Relaxed structures from a DFT study of N on O's site in LaAlO3 (R-3c)

They can include metastable forms and reference structures, such as a clean host or a free molecule. Learned potentials proposed many of the starting structures, and made any amorphous part.

A periodic cell (Al16La16NO47, charge -1), relaxed in r2SCAN:
80
Lattice="-5.3688 3.0997 8.7405 -5.3688 -3.0997 -8.7405 0 -6.1993 8.7405" pbc="T T T"
La -5.297 -3.099 -5.461
O -5.187 -4.637 -3.295
O -6.795 -2.468 -3.272
O -4.108 -2.141 -3.223
Al -5.366 -3.1 -2.183
La -5.343 -6.201 -1.093
O -6.625 -4.038 -1.105
O -3.945 -3.74 -1.091
O -5.536 -1.565 -1.087
La -2.681 -1.557 -1.097
La -8.051 -1.546 -1.088
Al -5.364 -0.01 -0.007
O -9.478 -0.955 1.043
O -5.186 -7.756 1.101
O -6.794 -5.582 1.088
O -4.114 -5.275 1.092
O -7.885 -3.113 1.078
La -5.374 -3.095 1.095
O -2.518 -3.099 1.089
O -4.104 -0.922 1.089
O -6.772 -0.675 1.052
O -1.423 -0.631 1.093
Al -5.368 -6.2 2.188
Al -8.057 -1.546 2.187
Al -2.684 -1.545 2.191
O -9.327 -2.522 3.245
O -6.61 -2.245 3.244
O -6.632 -7.123 3.272
O -3.956 -6.787 3.303
O -5.539 -4.661 3.282
La -2.678 -4.656 3.275
La -8.047 -4.646 3.28
O -3.938 -2.482 3.278
O -1.263 -2.186 3.279
N -8.199 -0.007 3.283
La -5.443 -0.002 3.277
O -2.879 -0.007 3.283
Al -5.367 -3.109 4.366
Al -8.057 1.541 4.367
Al -2.684 1.541 4.364
La -8.044 -1.508 5.401
O -5.218 -1.536 5.442
La -2.689 -1.542 5.449
O -7.886 -6.195 5.457
La -5.371 -6.202 5.457
O -2.518 -6.182 5.468
O -9.483 -4.019 5.465
O -4.115 -4.012 5.47
O -6.792 -3.728 5.463
O -1.423 -3.715 5.472
O -6.774 0.678 5.509
O -4.101 0.924 5.471
Al -8.053 -4.643 6.558
Al -2.685 -4.643 6.561
Al -5.365 0.006 6.561
O -9.315 -5.57 7.64
O -6.62 -5.289 7.636
La -5.386 -3.102 7.647
O -3.942 -0.638 7.638
O -3.944 -5.573 7.651
O -1.257 -5.272 7.655
O -8.215 -3.107 7.654
O -2.866 -3.107 7.654
O -6.621 -0.922 7.653
O -5.537 1.55 7.653
Al -8.053 -1.56 8.736
Al -2.684 -1.559 8.734
Al -5.366 3.096 8.737
O -5.217 -4.658 9.842
La -2.689 -4.667 9.848
O -6.794 -2.469 9.837
O -4.112 -2.184 9.831
La -5.369 -0.003 9.836
La -8.044 -4.699 9.892
Al -5.366 -3.094 10.929
O -6.611 -3.965 12.046
O -3.936 -3.726 12.013
O -5.538 -1.55 12.023
Al -5.368 -0.002 13.108
La -5.374 -3.112 14.2

A periodic cell (Al16La16NO47, charge +1, atomic moments summing to 1.5 μB), relaxed in r2SCAN with forces of up to 0.18 eV/Å left:
80
Lattice="-5.3688 3.0997 8.7405 -5.3688 -3.0997 -8.7405 0 -6.1993 8.7405" pbc="T T T"
Al -5.37 -3.098 -8.735
La -5.464 -3.106 -5.466
O -5.213 -4.654 -3.287
O -6.793 -2.465 -3.275
O -4.103 -2.214 -3.323
Al -5.371 -3.113 -2.193
La -5.393 -6.203 -1.093
O -6.63 -4.016 -1.098
O -3.945 -3.74 -1.103
La -8.055 -1.554 -1.106
O -5.52 -1.548 -1.095
La -2.683 -1.544 -1.082
Al -2.685 -4.641 0.001
O -5.215 -7.745 1.089
O -6.785 -5.557 1.096
O -4.098 -5.288 1.089
O -7.892 -3.107 1.07
La -5.358 -3.112 1.087
O -2.53 -3.094 1.082
O -9.482 -0.9 1.129
O -4.112 -0.905 1.099
O -6.809 -0.623 1.121
O -1.428 -0.635 1.092
Al -5.364 -6.201 2.182
Al -8.063 -1.628 2.158
Al -2.69 -1.558 2.176
O -6.631 -7.112 3.28
O -3.934 -6.843 3.265
La -8.052 -4.667 3.281
O -5.522 -4.652 3.281
La -2.679 -4.631 3.274
O -9.318 -2.484 3.273
O -3.955 -2.455 3.272
O -6.643 -2.187 3.282
O -1.272 -2.2 3.273
N -8.159 -0.004 3.279
La -5.307 0.005 3.279
O -2.811 -0.005 3.281
Al -8.052 -7.744 4.378
Al -2.668 -7.679 4.394
Al -5.367 -3.099 4.373
O -6.803 0.628 5.448
O -7.892 -6.201 5.464
La -5.374 -6.192 5.464
O -2.531 -6.188 5.475
O -9.467 -4.011 5.471
O -4.099 -4.005 5.461
O -6.78 -3.747 5.474
O -1.415 -3.742 5.466
La -8.058 -1.604 5.523
La -2.689 -1.57 5.481
O -5.212 -1.548 5.456
O -4.106 0.91 5.46
Al -8.05 -4.663 6.554
Al -2.683 -4.648 6.559
Al -5.367 -0.009 6.552
O -3.95 -5.558 7.65
O -1.26 -5.297 7.646
La -5.343 -3.099 7.648
O -6.638 -0.921 7.637
O -3.95 -0.648 7.643
O -9.312 -5.57 7.654
O -6.635 -5.289 7.657
O -8.21 -3.106 7.652
O -2.832 -3.106 7.654
O -5.522 1.538 7.655
Al -5.364 -6.188 8.744
Al -2.682 -1.555 8.737
La -8.056 -4.599 9.774
O -5.213 -4.645 9.833
La -2.687 -4.635 9.814
O -6.784 -2.451 9.828
O -4.1 -2.188 9.839
La -5.379 -0.018 9.831
Al -5.366 -3.101 10.929
O -6.623 -4.007 12.024
O -3.941 -3.751 12.016
O -5.527 -1.559 12.026
Al -5.366 -0.007 13.11
La -5.358 -3.093 14.208

A periodic cell (Al16La16NO47, charge +3), relaxed in r2SCAN with forces of up to 0.12 eV/Å left:
80
Lattice="-5.3688 3.0997 8.7405 -5.3688 -3.0997 -8.7405 0 -6.1993 8.7405" pbc="T T T"
La -5.61 -3.213 -5.578
N -3.584 -2.563 -4.453
O -6.577 -2.239 -3.383
O -5.282 -4.61 -3.348
O -3.907 -2.327 -3.059
Al -5.435 -3.154 -2.181
O -6.853 -3.912 -1.28
La -5.398 -6.199 -1.127
La -8.048 -1.567 -1.144
O -4.172 -3.983 -0.985
O -5.45 -1.62 -1.027
La -2.611 -1.52 -1.014
O -7.997 -3.061 0.94
O -5.353 -7.701 1.046
O -6.612 -5.3 0.967
La -5.353 -3.09 1.045
O -2.674 -3.099 1.045
O -3.985 -0.75 1.03
O -1.325 -0.805 1.101
O -9.299 -0.631 1.17
O -3.893 -5.514 1.304
O -6.69 -0.666 1.312
Al -5.484 -6.155 2.076
Al -8.07 -1.696 2.069
Al -2.727 -1.582 2.147
O -6.798 -6.976 3.119
O -4.128 -2.369 3.143
O -9.449 -2.341 3.142
O -5.379 -4.767 3.347
La -8.071 -4.682 3.273
La -2.66 -4.542 3.251
O -1.435 -2.378 3.302
O -6.841 -2.311 3.34
La -5.244 -0.017 3.265
O -2.76 -0.049 3.29
O -4.034 -7.523 3.544
Al -8.033 -7.743 4.357
Al -10.726 -3.084 4.356
Al -5.367 -3.096 4.366
O -2.578 -6.056 5.346
O -7.989 -6.157 5.408
O -9.301 -3.84 5.397
O -3.944 -3.797 5.401
O -5.331 -1.496 5.385
O -6.484 0.92 5.386
La -5.398 -6.17 5.49
O -6.626 -3.855 5.549
La -8.037 -1.664 5.517
La -2.711 -1.574 5.468
O -1.246 -3.805 5.573
O -3.866 0.762 5.583
Al -2.664 -4.632 6.539
Al -5.334 0.007 6.548
Al -8.016 -4.649 6.551
O -4.07 -5.504 7.498
O -6.834 -0.727 7.5
O -9.421 -5.428 7.572
La -5.335 -3.099 7.633
O -6.756 -5.482 7.68
O -1.376 -5.49 7.662
O -2.741 -3.17 7.714
O -8.084 -3.118 7.667
O -4.147 -0.885 7.702
O -5.317 1.517 7.73
Al -10.715 -6.186 8.743
Al -5.362 -6.199 8.73
Al -8.049 -1.555 8.733
Al -2.696 -1.56 8.701
La -8.049 -4.631 9.72
O -5.24 -4.596 9.721
O -6.586 -2.248 9.721
La -2.71 -4.638 9.777
La -5.375 -0.052 9.784
O -3.905 -2.291 9.966
Al -5.339 -3.1 10.89
O -6.778 -3.97 11.751
O -4.111 -3.93 12.096
O -5.436 -1.597 12.073
Al -7.648 -4.387 13.181
La -5.215 -3.005 14.252

A periodic cell (Al16La16NO47, charge +3, atomic moments summing to 1.6 μB), relaxed in r2SCAN with forces of up to 0.24 eV/Å left:
80
Lattice="-5.3688 3.0997 8.7405 -5.3688 -3.0997 -8.7405 0 -6.1993 8.7405" pbc="T T T"
La -5.476 -3.111 -5.468
O -5.23 -4.606 -3.387
O -6.732 -2.359 -3.251
O -4.04 -2.206 -3.31
Al -5.36 -3.11 -2.207
O -6.65 -4.064 -1.189
La -8.091 -1.572 -1.19
La -5.393 -6.212 -1.133
O -3.975 -3.803 -1.142
La -2.64 -1.559 -1.115
O -5.536 -1.583 -0.952
Al -2.69 -4.609 -0.031
O -7.829 -3.013 0.889
O -5.279 -7.727 1.046
O -2.621 -3.044 1.01
O -6.75 -5.472 1.114
O -4.064 -5.314 1.094
La -5.314 -3.173 1.078
O -1.454 -0.647 1.078
O -9.476 -0.917 1.162
O -4.215 -0.819 1.164
O -7.211 -0.235 2.011
Al -5.371 -6.212 2.18
Al -8.201 -1.88 2.153
Al -2.703 -1.56 2.169
N -7.949 -0.006 3.081
O -3.951 -6.97 3.236
O -9.376 -2.548 3.245
O -3.996 -2.436 3.24
O -6.739 -2.348 3.236
O -1.297 -2.308 3.21
O -6.652 -7.091 3.257
La -8.035 -4.756 3.31
O -5.433 -4.718 3.337
La -2.678 -4.601 3.292
O -2.715 -0.048 3.335
La -5.156 0.035 3.386
Al -8.013 -7.745 4.378
Al -2.653 -7.611 4.423
Al -5.372 -3.112 4.362
O -7.936 -6.175 5.421
La -5.361 -6.188 5.429
O -2.553 -6.11 5.399
O -5.287 -1.519 5.398
O -6.78 0.704 5.435
O -9.435 -3.952 5.486
O -4.058 -3.905 5.487
O -6.723 -3.806 5.528
O -1.386 -3.715 5.506
La -8.053 -1.626 5.535
La -2.667 -1.584 5.467
O -4.051 0.887 5.49
Al -2.667 -4.636 6.548
Al -5.373 -0.016 6.548
Al -8.049 -4.678 6.562
O -9.335 -5.56 7.642
O -3.937 -5.569 7.566
O -1.274 -5.365 7.608
O -8.148 -3.103 7.649
La -5.342 -3.065 7.627
O -6.672 -0.885 7.605
O -3.986 -0.757 7.605
O -6.708 -5.452 7.742
O -2.798 -3.16 7.724
O -5.48 1.503 7.675
Al -5.233 -6.12 8.642
Al -2.669 -1.558 8.717
Al -5.37 3.084 8.74
O -5.257 -4.607 9.741
La -8.128 -4.413 9.703
La -2.65 -4.621 9.823
O -6.762 -2.34 9.84
La -5.452 -0.049 9.793
O -4.057 -2.149 9.896
Al -5.368 -3.112 10.918
O -6.67 -4.022 11.979
O -3.964 -3.857 11.996
O -5.506 -1.638 12.104
Al -5.379 -0.027 13.107
La -5.356 -3.064 14.225

A periodic cell (Al16La16NO47, atomic moments summing to 0.7 μB), relaxed in r2SCAN:
80
Lattice="-5.3688 3.0997 8.7405 -5.3688 -3.0997 -8.7405 0 -6.1993 8.7405" pbc="T T T"
La -5.388 -3.093 -5.487
Al -8.051 -1.552 -4.368
O -5.196 -4.646 -3.295
O -6.783 -2.462 -3.28
O -4.098 -2.19 -3.287
Al -5.366 -3.11 -2.193
La -5.365 -6.197 -1.101
O -6.631 -4.03 -1.11
O -3.944 -3.742 -1.102
O -5.533 -1.559 -1.081
La -2.678 -1.552 -1.092
La -8.057 -1.548 -1.094
Al -2.686 -4.65 -0.004
O -5.191 -7.759 1.104
O -6.786 -5.575 1.085
O -4.106 -5.283 1.09
O -7.874 -3.107 1.072
La -5.364 -3.107 1.095
O -2.527 -3.092 1.079
O -9.489 -0.961 1.056
O -4.113 -0.907 1.103
O -6.799 -0.62 1.123
O -1.429 -0.625 1.098
Al -5.367 -6.195 2.187
Al -8.065 -1.589 2.171
Al -2.686 -1.553 2.183
O -6.637 -7.123 3.267
O -3.953 -6.78 3.302
La -8.049 -4.655 3.282
O -5.543 -4.657 3.281
La -2.683 -4.641 3.278
O -9.32 -2.493 3.26
O -3.944 -2.472 3.274
O -6.62 -2.231 3.263
O -1.263 -2.194 3.271
N -8.203 -0.001 3.279
La -5.363 -0.014 3.29
O -2.841 -0.012 3.289
Al -2.674 -7.718 4.382
Al -10.734 -3.102 4.369
Al -5.368 -3.109 4.368
O -5.213 -1.539 5.448
O -7.884 -6.194 5.455
La -5.369 -6.2 5.458
O -2.511 -6.183 5.467
O -9.47 -4.013 5.463
O -4.104 -4.011 5.462
O -6.78 -3.733 5.479
O -1.417 -3.722 5.475
La -2.683 -1.554 5.467
La -8.031 -1.545 5.456
O -6.774 0.671 5.5
O -4.093 0.917 5.475
Al -8.051 -4.65 6.555
Al -2.683 -4.646 6.56
Al -5.366 0.005 6.562
O -9.319 -5.568 7.64
O -3.949 -5.574 7.642
La -5.366 -3.103 7.649
O -6.63 -0.927 7.643
O -3.948 -0.642 7.648
O -6.635 -5.294 7.655
O -1.26 -5.28 7.657
O -8.214 -3.108 7.655
O -2.858 -3.108 7.656
O -5.538 1.546 7.654
Al -5.367 -6.195 8.744
Al -2.682 -1.557 8.737
Al -5.368 3.091 8.738
La -8.07 -4.638 9.826
O -5.203 -4.64 9.823
La -2.692 -4.647 9.828
O -6.791 -2.458 9.836
O -4.101 -2.179 9.848
La -5.377 -0.011 9.83
Al -5.369 -3.104 10.928
O -6.631 -4.026 12.011
O -3.948 -3.747 12.02
O -5.54 -1.566 12.035
La -5.363 -3.106 14.207

A periodic cell (Al16La16NO47, charge +2, atomic moments summing to 0.8 μB), relaxed in r2SCAN with forces of up to 0.22 eV/Å left:
80
Lattice="-5.3688 3.0997 8.7405 -5.3688 -3.0997 -8.7405 0 -6.1993 8.7405" pbc="T T T"
La -5.446 -3.122 -5.485
Al -8.013 -1.549 -4.364
O -5.224 -4.616 -3.391
O -6.741 -2.382 -3.252
O -4.053 -2.21 -3.318
Al -5.361 -3.114 -2.207
O -6.644 -4.066 -1.175
O -3.968 -3.808 -1.155
La -8.085 -1.564 -1.17
La -5.393 -6.213 -1.125
La -2.643 -1.57 -1.146
O -5.536 -1.584 -0.958
Al -8.036 -4.64 -0.012
Al -2.69 -4.614 -0.032
Al -0.011 -0.013 -0.007
O -7.826 -2.971 0.924
O -5.279 -7.716 1.034
O -2.617 -3.035 0.997
O -6.757 -5.464 1.125
O -4.075 -5.295 1.092
La -5.323 -3.159 1.088
O -1.485 -0.623 1.066
O -9.531 -0.918 1.154
O -4.244 -0.817 1.176
O -7.231 -0.213 2.025
Al -5.368 -6.206 2.179
Al -8.199 -1.788 2.211
Al -2.714 -1.556 2.163
O -3.953 -6.924 3.228
O -9.385 -2.609 3.219
O -3.984 -2.455 3.241
O -1.297 -2.287 3.211
N -8.061 -0.06 3.17
O -6.642 -7.111 3.25
La -8.04 -4.724 3.313
O -5.455 -4.715 3.339
La -2.666 -4.626 3.282
O -6.728 -2.361 3.276
O -2.735 -0.05 3.334
La -5.207 0.045 3.374
Al -5.367 -3.115 4.367
O -7.913 -6.174 5.423
La -5.342 -6.208 5.415
O -2.535 -6.142 5.378
O -5.252 -1.523 5.405
O -6.767 0.692 5.441
O -9.435 -3.954 5.497
O -4.05 -3.928 5.473
O -1.389 -3.711 5.499
La -8.049 -1.624 5.499
La -2.669 -1.58 5.476
O -4.053 0.899 5.493
O -6.71 -3.8 5.559
Al -2.663 -4.646 6.538
Al -5.367 -0.015 6.547
Al -8.044 -4.682 6.573
O -9.337 -5.572 7.637
O -3.927 -5.589 7.552
O -1.265 -5.36 7.589
La -5.333 -3.064 7.631
O -6.668 -0.902 7.594
O -3.976 -0.735 7.617
O -2.808 -3.159 7.726
O -8.16 -3.116 7.664
O -5.495 1.501 7.673
O -6.708 -5.448 7.766
Al -5.228 -6.119 8.638
O -5.208 -4.579 9.716
La -2.647 -4.61 9.812
La -8.115 -4.445 9.751
O -6.759 -2.348 9.831
La -5.437 -0.035 9.813
O -4.053 -2.124 9.904
Al -5.359 -3.1 10.922
O -6.627 -4.008 11.96
O -3.943 -3.847 11.985
O -5.518 -1.635 12.108
Al -8.005 -4.579 13.086
Al -5.376 -0.033 13.099
La -5.361 -3.075 14.197

A periodic cell (Al40La40NO119, charge -1), relaxed in r2SCAN:
200
Lattice="-2.6844 -4.6495 13.1107 8.0532 7.7492 8.7405 -13.4219 1.5498 4.3702" pbc="T T T"
La -5.367 0 3.275
O -2.865 0.001 3.276
La 0.073 0.004 3.276
O -1.265 2.194 3.273
O 1.409 2.526 3.305
Al -8.046 1.543 4.359
Al -2.676 1.549 4.366
O -9.453 0.863 5.409
La -2.673 -1.54 5.454
O -6.783 0.632 5.453
O -1.423 0.643 5.469
O -4.104 0.921 5.463
O 1.258 0.965 5.519
O -7.903 3.091 5.473
La -5.373 3.093 5.467
O -2.521 3.104 5.461
La 0.003 3.104 5.459
O 2.848 3.117 5.464
Al -10.739 0.006 6.553
Al -5.369 0.005 6.556
Al 0.004 0.01 6.561
Al 2.686 4.651 6.551
O -6.617 -0.924 7.646
O -1.255 -0.921 7.638
O -9.294 -0.7 7.613
O -3.94 -0.63 7.647
N -10.882 1.55 7.648
La -8.122 1.551 7.645
O -5.526 1.551 7.647
La -2.685 1.552 7.646
O -3.942 3.734 7.647
O 1.421 3.736 7.646
O -6.619 4.024 7.641
O -1.261 4.021 7.65
O 4.11 4.013 7.648
La 5.374 6.2 7.644
O -0.181 1.548 7.673
O -9.295 3.801 7.675
Al -2.679 -1.547 8.737
Al -10.74 3.099 8.737
Al -5.372 3.098 8.736
Al 0 3.102 8.743
O -1.418 -2.464 9.827
O -4.104 -2.175 9.833
O -13.243 0.014 9.817
La -10.728 0.048 9.77
O -7.904 0.015 9.813
La -5.374 0.006 9.824
O -2.51 0.006 9.827
La 0.007 0.002 9.832
O -4.105 2.185 9.833
O 1.264 2.19 9.837
O -6.784 2.472 9.839
O -1.423 2.481 9.844
La -8.058 4.646 9.826
O -5.201 4.652 9.829
La -2.685 4.651 9.83
O 0.17 4.652 9.829
La 2.691 4.653 9.832
O -1.418 6.831 9.823
O 3.95 6.833 9.827
O 1.269 7.11 9.82
O 6.631 7.114 9.823
O -9.454 2.243 9.884
Al -5.363 -3.093 10.927
Al -8.046 1.559 10.932
Al -2.681 1.552 10.926
Al -5.369 6.202 10.919
Al 0.007 6.199 10.916
Al 5.379 6.205 10.925
O -3.94 -3.722 12.02
O -10.895 -1.563 12.035
La -2.668 -1.551 12.021
La -13.406 -1.54 12.011
La -8.058 -1.544 12.01
O -5.535 -1.55 12.019
O -0.159 -1.535 12
O -9.305 0.637 12.022
O -3.94 0.63 12.014
O 1.429 0.636 12.017
O -11.998 0.917 12.023
O -6.623 0.909 12.009
O -1.257 0.922 12.02
La -10.733 3.107 12.009
O -8.193 3.098 12.043
La -5.37 3.103 12.015
O -2.851 3.102 12.022
La 0.005 3.099 12.019
O 2.526 3.1 12.02
O -6.627 5.287 12.016
O -1.258 5.284 12.009
O 4.11 5.283 12.012
O -3.946 5.567 12.013
O 1.429 5.562 12.011
O -0.14 7.749 11.992
O -5.546 7.757 11.992
La -2.677 7.75 12.021
Al -10.733 0.001 13.102
Al -5.364 -0.003 13.106
Al 0.004 -0.006 13.111
Al -8.046 4.652 13.114
Al -2.683 4.651 13.108
Al 2.689 4.652 13.109
O -4.11 8.343 14.144
La -10.733 -3.098 14.196
O -7.887 -3.098 14.2
La -5.359 -3.105 14.207
O -2.505 -3.105 14.211
O -9.472 -0.914 14.202
O -4.104 -0.922 14.194
O -12.155 -0.631 14.203
O -6.789 -0.63 14.204
O -1.425 -0.626 14.2
La -8.051 1.549 14.204
O -5.202 1.55 14.198
La 2.689 1.55 14.201
O -10.57 1.553 14.202
La -2.682 1.55 14.203
O 0.171 1.552 14.199
O -6.787 3.738 14.211
O -1.415 3.734 14.2
O 3.951 3.735 14.2
O -9.471 4.021 14.209
O -4.106 4.016 14.206
O 1.269 4.016 14.201
O -7.889 6.202 14.2
La -5.364 6.198 14.204
O -2.52 6.19 14.191
La -0.005 6.206 14.201
O 2.856 6.202 14.199
Al -13.417 -1.547 15.299
Al -8.051 -1.548 15.295
Al -2.683 -1.542 15.297
Al -10.733 3.101 15.295
Al -5.367 3.098 15.297
Al 0.009 3.097 15.294
O -14.682 -2.463 16.377
O -9.31 -2.46 16.39
O -11.99 -2.186 16.379
O -6.629 -2.182 16.386
La -10.743 -0.005 16.388
O -8.216 0 16.387
La -5.367 -0.004 16.387
O -2.865 0.02 16.377
La 0.013 -0.002 16.387
O -6.628 2.172 16.383
O -1.256 2.182 16.383
O -9.309 2.468 16.387
O -3.945 2.473 16.39
O 1.436 2.466 16.383
O -5.549 4.631 16.403
O -0.141 4.628 16.398
La -8.05 4.655 16.387
La -2.672 4.655 16.383
La 2.692 4.654 16.384
O 5.206 4.654 16.388
O -3.959 6.776 16.354
O -6.632 7.109 16.387
Al -8.05 1.547 17.478
Al -2.684 1.556 17.476
Al 2.694 1.556 17.477
Al -5.366 6.196 17.475
Al 0.008 6.191 17.475
La -13.412 -1.594 18.632
O -12.155 0.637 18.57
O -6.792 0.633 18.573
O -1.423 0.642 18.569
O -9.474 0.912 18.565
O -4.107 0.923 18.574
O 1.268 0.921 18.57
O -7.885 3.102 18.57
La -5.363 3.104 18.57
O -2.516 3.104 18.568
La 0.004 3.104 18.569
O 2.855 3.106 18.571
O -4.108 5.285 18.576
O 1.266 5.293 18.578
O -6.787 5.577 18.579
O -1.417 5.567 18.57
Al -10.732 0.011 19.666
Al -5.368 0.002 19.664
Al -8.045 4.657 19.665
Al -2.679 4.66 19.66
O -10.878 1.573 20.743
O -0.156 1.548 20.753
La -8.052 1.552 20.757
O -5.532 1.552 20.756
La -2.679 1.554 20.753
O -9.302 3.744 20.759
O -3.939 3.731 20.752
O 1.429 3.731 20.754
O -6.622 4.022 20.755
O -1.253 4.014 20.751
Al -5.364 3.102 21.846
Al 0.007 3.1 21.845
O -9.473 2.183 22.933
O -6.79 2.467 22.936
La -8.045 4.655 22.942
O -5.199 4.652 22.938
Al -8.049 4.647 26.212

A periodic cell (Al40La40NO119, charge +1, atomic moments summing to 1.5 μB), relaxed in r2SCAN:
200
Lattice="-2.6844 -4.6495 13.1107 8.0532 7.7492 8.7405 -13.4219 1.5498 4.3702" pbc="T T T"
La -5.371 0.002 3.275
O -2.826 0 3.276
La -0.104 -0.001 3.276
O -1.269 2.189 3.277
O 1.427 2.46 3.265
Al -8.055 1.56 4.373
Al -2.698 1.556 4.373
O 1.258 0.892 5.422
O -6.797 0.643 5.469
O -1.429 0.633 5.457
O -9.495 0.94 5.488
O -4.113 0.912 5.456
O -7.894 3.107 5.458
La -5.367 3.109 5.457
O -2.53 3.1 5.461
La -0.015 3.11 5.463
O 2.844 3.108 5.473
Al -0.005 -0.007 6.548
Al -5.366 -0.003 6.551
Al 2.682 4.656 6.559
O -6.634 -0.906 7.648
O -1.264 -0.912 7.648
O -3.947 -0.64 7.642
N -10.845 1.55 7.648
O -5.518 1.549 7.647
La -2.687 1.549 7.646
La -7.993 1.551 7.647
O -0.148 1.552 7.626
O -9.317 3.732 7.644
O -3.947 3.737 7.646
O 1.421 3.739 7.647
O -6.633 4.006 7.644
O -1.263 4.01 7.641
O 4.105 4.019 7.648
La 5.365 6.203 7.647
O -9.321 -0.629 7.651
Al -8.053 -1.548 8.743
Al -2.687 -1.549 8.739
Al -5.363 3.105 8.74
Al -0.001 3.102 8.734
Al -10.736 3.166 8.768
O -1.425 -2.462 9.833
O -4.108 -2.186 9.832
O -13.271 -0.005 9.831
O -7.893 -0.003 9.833
La -5.365 -0.004 9.836
O -2.531 0 9.83
La -0.006 0.003 9.828
O -9.494 2.164 9.809
O -4.108 2.19 9.832
O 1.259 2.185 9.826
O -6.795 2.46 9.825
O -1.423 2.457 9.82
La -2.685 4.649 9.83
La 2.675 4.649 9.83
La -8.038 4.661 9.838
O -5.216 4.653 9.829
O 0.155 4.652 9.829
O -1.427 6.841 9.839
O 3.939 6.838 9.835
O 1.255 7.119 9.843
O 6.623 7.117 9.836
La -10.745 -0.055 9.898
Al -8.055 1.543 10.92
Al -2.686 1.551 10.921
Al 2.68 1.552 10.923
Al -5.367 6.2 10.928
Al -0.007 6.2 10.928
Al 5.353 6.193 10.919
O -3.95 -3.741 12.014
La -8.048 -1.555 12.024
O -5.528 -1.551 12.018
O -0.162 -1.552 12.022
O -10.901 -1.547 12.014
La -2.697 -1.545 12.009
O -9.321 0.63 12.012
O -3.951 0.638 12.014
O 1.417 0.639 12.011
O -12 0.911 12.01
O -6.635 0.915 12.017
O -1.265 0.914 12.011
La -10.745 3.101 12.032
O -8.229 3.099 11.999
La -5.368 3.099 12.015
O -2.844 3.097 12.014
La -0.005 3.104 12.011
O 2.521 3.101 12.015
O -6.635 5.285 12.015
O -1.264 5.282 12.014
O 4.101 5.289 12.016
O -3.948 5.558 12.014
O 1.416 5.566 12.02
O -5.518 7.746 12.038
La -2.692 7.749 12.002
O -0.177 7.751 12.037
Al -2.69 -4.643 13.115
Al -10.741 0.001 13.119
Al -5.372 0.004 13.11
Al -0.003 0.015 13.103
Al -8.061 4.65 13.105
Al -2.686 4.645 13.104
Al 2.681 4.649 13.107
La -10.74 -3.1 14.206
O -7.897 -3.098 14.2
La -5.381 -3.09 14.193
O -2.535 -3.093 14.199
O -9.479 -0.912 14.204
O -4.109 -0.907 14.203
O -12.164 -0.633 14.202
O -6.793 -0.637 14.201
O -1.421 -0.637 14.197
O -10.58 1.552 14.199
La -8.054 1.551 14.202
O -5.214 1.552 14.2
La -2.69 1.551 14.197
O 0.155 1.553 14.201
La 2.683 1.553 14.201
O -6.795 3.738 14.194
O -1.426 3.737 14.201
O 3.945 3.74 14.201
O -9.481 4.012 14.197
O -4.109 4.012 14.201
O 1.26 4.014 14.202
O -7.897 6.199 14.2
La -5.384 6.188 14.199
O -2.525 6.194 14.188
La 0.014 6.191 14.196
O 2.836 6.2 14.2
La 5.357 6.187 14.21
O -4.113 8.407 14.241
Al -13.425 -1.549 15.286
Al -8.057 -1.55 15.294
Al -2.688 -1.547 15.29
Al -5.373 3.099 15.292
Al -0.004 3.104 15.292
Al -2.686 7.684 15.266
O -14.685 -2.461 16.393
O -9.319 -2.465 16.386
O -12.005 -2.18 16.391
O -6.635 -2.188 16.386
La -10.731 0.011 16.384
O -8.214 0 16.387
La -5.372 0.006 16.384
O -2.841 -0.005 16.389
La -0.002 0.021 16.381
O -6.636 2.189 16.384
O -1.269 2.192 16.386
O -9.321 2.462 16.386
O -3.951 2.458 16.387
O 1.414 2.461 16.387
La -8.058 4.647 16.387
La -2.686 4.63 16.392
La 2.68 4.648 16.389
O 5.209 4.648 16.389
O -5.529 4.651 16.385
O -0.165 4.657 16.385
O -3.946 6.835 16.394
O -6.639 7.109 16.385
Al -2.687 1.547 17.481
Al -8.056 1.553 17.48
Al 2.68 1.552 17.481
Al -5.373 6.196 17.482
La -13.428 -1.494 18.507
O -12.159 0.647 18.568
O -6.792 0.641 18.572
O -1.423 0.637 18.572
O -9.476 0.917 18.574
O -4.107 0.909 18.572
O 1.26 0.917 18.575
O -7.897 3.101 18.57
La -5.374 3.097 18.572
O -2.529 3.098 18.572
La -0.002 3.1 18.576
O 2.84 3.102 18.569
O -4.105 5.287 18.576
O 1.261 5.286 18.571
O -6.794 5.558 18.573
O -1.421 5.556 18.58
Al -10.737 0.002 19.662
Al -5.372 0.002 19.665
Al -8.058 4.647 19.665
Al -2.688 4.636 19.671
Al 2.681 4.648 19.662
O -10.901 1.544 20.764
O -5.531 1.549 20.761
La -2.689 1.548 20.761
La -8.055 1.552 20.755
O -0.166 1.553 20.762
O -9.322 3.735 20.755
O -3.951 3.735 20.76
O 1.417 3.738 20.758
O -6.637 4.009 20.759
O -1.269 4.011 20.763
La -5.384 6.192 20.762
Al -5.372 3.099 21.85
Al -0.006 3.1 21.853
O -6.793 2.467 22.949
La -8.061 4.649 22.941
O -5.213 4.651 22.943
O -9.475 2.196 22.951
